DFT results

At the DFT-r2SCAN level, monoclinic Mn4SnO8 (space group C2/m, monoclinic) (remark: not the ground state) shows a length of lattice vector a of 10.13 angstrom, a lattice parameter b of 5.631 angstrom and a lattice constant c of 5.527 angstrom.
According to DFT-PBEsol, hexagonal Mn2Fe5Co (space group P-6m2, hexagonal) has a length of lattice vector a of 2.436 angstrom, a lattice constant c of 15.46 angstrom, a theoretical density of 9.362 g/cm3, a ⟨dNN⟩ of 2.377 angstrom and a shortest interatomic contact of 2.367 angstrom.
At the DFT-r2SCAN level, Ru substituting for Co (next to 6 Co, 2 Pd and 4 Pt) in Co5Pt2Pd (space group I4/mmm) (1 in 20) (remark: doubtful: the cells may differ in a second way, such as a distortion that only some of them made, so their differences needn't come from the stated change) shows a length of lattice vector a of 5.292 angstrom, a lattice constant c of 7.371 angstrom and a volumetric strain based on volume per atom of 0.379 %.
At the DFT-r2SCAN level, copper-site cadmium (CdCu) in cubic PtCu3 (space group Pm-3m, cubic) (substitution level 1/24) shows a length of lattice vector a of 3.706 angstrom, a mean dopant-site bond length (CN = 12) of 2.688 angstrom and a volumetric strain based on volume per atom of 1.901 %.
According to DFT-r2SCAN, trigonal Ba3Ru2ZnO9 (space group P-3m1, trigonal) has a length of lattice vector a of 5.679 angstrom and a lattice constant c of 6.961 angstrom.
According to DFT-PBEsol, Pt substituting for Rh in RhCo2Ni9 (space group P4/mmm) (1 in 4) has a length of lattice vector a of 3.508 angstrom, a lattice constant c of 10.48 angstrom, a mean dopant-site bond length (CN = 12) of 2.533 angstrom and a volumetric strain based on volume per atom of 0.270 %.
At the DFT-r2SCAN level, molybdenum-site tungsten (WMo) in tetragonal TiMoC (space group I41md, tetragonal) (substitution level 1/10) shows a length of lattice vector a of 4.248 angstrom, a lattice constant c of 8.571 angstrom, a mean dopant-site bond length (CN = 3) of 2.090 angstrom and a volumetric strain based on volume per atom of -0.066 %.
According to DFT-r2SCAN, orthorhombic ScCoP (space group Pnma, orthorhombic) has a length of lattice vector a of 6.250 angstrom, a lattice parameter b of 3.735 angstrom, a lattice constant c of 6.937 angstrom, a theoretical density of 5.532 g/cm3, a ⟨dNN⟩ of 2.399 angstrom and a shortest interatomic contact of 2.272 angstrom. Experimentally, ScCoP (Pnma) has a = 6.268, b = 3.75, c = 7.05 Å (X-ray diffraction, on the paper's own axes).
According to rVV10, Sb6Se4Te5 (space group C2/m) has a length of lattice vector a of 20.28 angstrom, a lattice parameter b of 4.272 angstrom and a lattice constant c of 14.09 angstrom.
According to DFT-HSE06, phosphorus-site carbon (CP) in orthorhombic Rb2Mg3GeP4 (space group C222, orthorhombic) (substitution level 1/16) has a length of lattice vector a of 5.969 angstrom, a lattice parameter b of 14.40 angstrom, a lattice constant c of 5.973 angstrom, a mean dopant-site bond length (CN = 4) of 2.148 angstrom and a volumetric strain based on volume per atom of -0.874 %.
According to DFT-r2SCAN, Hf2AlN MAX phase (space group P63/mmc) has a length of lattice vector a of 3.180 angstrom, a lattice constant c of 14.28 angstrom, a theoretical density of 10.57 g/cm3, a ⟨dNN⟩ of 2.412 angstrom and a shortest interatomic contact of 2.238 angstrom.
At the DFT-r2SCAN level, Si substituting for Ge in V6GeSb (space group Pm-3) (1 in 4) shows a length of lattice vector a of 4.819 angstrom, a mean dopant-site bond length (CN = 12) of 2.642 angstrom and a volumetric strain based on volume per atom of -0.408 %.